LDA predicts that AgPt₂Te₃ (P3̄m1, trigonal) has a DOS within ~0.4 eV of EF of 0.337 states/eV per atom.
r2SCAN+D3(BJ)+SOC gives the AuMoV₂(110) surface (P4/mmm, tetragonal) (6.6 Å thin film) an electron work function of 4.67 eV.
SevenNet-l3i5 (machine-learned potential) gives the SnO₂(001) surface (Fd3̄m, cubic) (4.5 Å thin film) a surface energy per unit area of 0.78 J m-2.
HSEsol predicts that a substitutional arsenic impurity at the selenium site (As_Se) (site 1 of 2) in WTa₂Se₂Te₄ (P3m1, trigonal) (1 of 8 replaced) (remark: doubtful: the cells may differ in a second way, such as a distortion that only some of them made, so their differences needn't come from the stated change) has a DOS within ~0.4 eV of EF of 0.423 states/eV per atom.
r2SCAN predicts that a neutral mercury vacancy (V_Hg) (next to 4 S) in Zn₅Hg₂S₆Se (P1, triclinic) (28-atom supercell, elemental reference states) has a formation energy E_f of 2.73 eV.
MN15 gives SnMg₃STe₃ (Cm, monoclinic) an onset of the high-absorption region (α ≥ 10/μm) of 3.358 eV, an optical reflectivity at a wavelength of 589 nm of 26.08 %, an index of refraction at 589 nm of 3.087, an imaginary refractive index (589 nm) of 0.000, an index of refraction at 193 nm of 2.089 and an imaginary refractive index (193 nm) of 2.523.
r2SCAN+SOC predicts that a substitutional tin impurity at the gallium site (Sn_Ga) in GaRhSr₂ (R3m, rhombohedral) (1 of 7 replaced) has a DOS within ~0.4 eV of EF of 0.743 states/eV per atom.
LDA predicts that NaLiCuF6 (P312) has a DOS within ~0.2 eV of EF of 0.591 states/eV per atom, a spin polarization P close to the Fermi level of 98.49 % and a maximum site-projected spin moment of 0.445 μB.
HSE06 gives the (010) surface of Y6C2N (C2/m) (7.1 Å film) a DOS within ~0.2 eV of EF of 0.680 states/eV per atom.
HSE06 gives Cs3Rb2CuBiSb (R3m) a theoretical E_gap of 1.25 eV.
PBEsol predicts that rubidium replacing potassium (site 2 of 2) in K$_2$LaYO$_4$ (P2/m, no. 10) (1 of 8 replaced) has a substitutional energy of 0.27 eV.
HSE12s predicts that a (110) slab of Pd₂Nb (approx. thickness 9 Å, Ta instead of the outermost Nb) has a theoretical E_gap of 0.00 eV.
SCAN+rVV10 gives the (11-20) surface of MgAs2O6 (P-31m) (9.6 Å film) a conduction band minimum below the vacuum level of 5.31 eV.
LDA gives PdCrWMoN (Pmmm, orthorhombic) (remark: doubtful: it includes the strain energy of another functional's geometry) a ΔE_mix vs. P4/mmm Mo₂CrPdN and P4/mmm W₂CrPdN of -24.73 meV atom⁻¹.
HSE06 gives a substitutional molybdenum impurity at the vanadium site (Mo_V) in GaV₂C MAX phase (1 of 16 replaced) a DOS within ~0.4 eV of EF of 0.401 states/eV per atom.
PBEsol predicts that the (10-10) surface of Y4Zn3Al (R-3m) (5.8 Å film) has a surface energy per unit area of 1.33 J m-2.
PBEsol+D3 predicts that a substitutional tin impurity at the aluminum site (Sn_Al) in purple gold (Al₂Au) (1 of 16 replaced) has a substitutional energy of 0.62 eV.
TASK predicts that a sheet of ZrPt2Se5Te (Cm) (2 layers) (remark: doubtful) has a VBM depth below vacuum of 5.07 eV.
HSE06 gives V₆PdPtSi₃Ge (Pm, monoclinic) (remark: doubtful: it includes the strain energy of another functional's geometry) a ΔE_mix vs. Pm PtPdV₆Si₄ and Pm PtPdV₆Ge₄ of 3.227 meV atom⁻¹.
PBEsol gives ZnRhMg (I4/mmm, tetragonal) a minimum optical phonon frequency ω_min at the Γ point (imaginary modes negative) of 109.3 cm-1.
PBEsol predicts that the CdPb₂S₃(001) surface (Cmcm, orthorhombic) (11.7 Å thin film) has a VBM depth below vacuum of 4.50 eV.
MS1 gives IrCoTi₂As₂ (P4̄m2, tetragonal) a mean atomic volume of 15.7 Å³ per atom.
r2SCAN+rVV10 predicts that a neutral Y vacancy (next to 1 Ga and 7 Zn) in Y4Zn3Ga (R-3m) (32-atom cell) has a DOS within ~0.4 eV of EF of 0.734 states/eV per atom.
HSE06 gives the (100) surface of BaCu2HfSe4 (I222) (12.6 Å film) a conduction band minimum below the vacuum level of 3.64 eV.
LDA predicts that Hf substituting for Sc in ScAlGe (P4/nmm) (1 in 8) (remark: doubtful: it includes the strain energy of another functional's geometry) has a substitutional energy of 0.32 eV.
PBEsol predicts that CrKS₂ (R3m, rhombohedral) has a maximum site-projected spin moment of 2.833 μB. As measured, CrKS2 (R-3m) has an ordered moment of 3.04 μB (for Cr, powder neutron diffraction).
PBEsol gives a substitutional antimony impurity at the tin site (Sb_Sn) in SnNb₅ (C2/m, monoclinic) (1 of 4 replaced) a DOS within ~0.4 eV of EF of 0.856 states/eV per atom.
PBEsol gives YLaC₄ (P4/nmm, tetragonal) a theoretical E_gap of 0.00 eV.
HSE06 gives Hg substituting for Cd in Cu2CdSnS4 (Pmn21) (1 in 4) a substitutional energy of 1.06 eV.
r2SCANh gives a neutral native barium interstitial (Baᵢ) in RuScBa₂O₆ (Fm3̄m, cubic) (30-atom supercell) (remark: not the ground state) a theoretical occupied-unoccupied gap of 0.884 eV, a M_tot per cell of 7 μB and a maximum site-projected spin moment of 1.738 μB.
HSE06 gives the ZrCu₂S₃(001) surface (C2/m, monoclinic) (6.4 Å thin film) a theoretical E_gap of 1.43 eV.
MACE-MPA-0 (machine-learned potential) gives Co (Fm-3m) a mean atomic volume of 10.9 Å³ per atom. In the lab, Co (Fm-3m) shows a volume of 11.13 Å³/atom (291 K, diffraction).